Simulation summary

ordered Cs0.5K0.5HI2 [I422]
functional: vdW-DF-cx
volume: 37.5 Å³ per atom

rhombohedral lanthanum gallium oxide, uniaxial strain ∥ [0001]: -2%
functional: GGA-PBEsol
volume: 11.6 Å³ per atom
experiment: unstrained LaGaO3 (R-3c): volume 11.91 Å³/atom (diffraction)

ZrZnIn2 [P4/mmm]
functional: HSE06
volume: 20.1 Å³ per atom

HfW2Si2C5 [R3m]
functional: r²SCAN+SOC
volume: 12.4 Å³ per atom

RbAgO2 [C2/c]
functional: LDA
volume: 20.3 Å³ per atom

TaPd2 [Immm]
functional: HSE06
volume: 15.5 Å³ per atom
experiment: volume 15.36 Å³/atom (diffraction)

ordered Mg0.25Cd0.25Zn0.5Te [P-4m2]
functional: GGA-PBEsol
volume: 30.8 Å³ per atom

AlSb [P42/mnm]
functional: GGA-PBEsol
volume: 30.9 Å³ per atom
experiment: AlSb (F-43m): volume 28.86 Å³/atom (diffraction)

CsCuClBr [Cmcm]
functional: r²SCAN+D4
volume: 29.9 Å³ per atom

hcp Au [P63/mmc], -0.5% uniaxial strain along [11-20]
functional: OFR2
volume: 17.2 Å³ per atom
experiment: unstrained Au (P63/mmc): volume 17.77 Å³/atom (diffraction)

AgCuHgSnTe4 [I-4], at 2 GPa
functional: HSE06
volume: 30.8 Å³ per atom

1T-titanium(IV) selenide
functional: vdW-DF3-opt2
volume: 21.4 Å³ per atom
experiment: volume 21.60 Å³/atom (diffraction)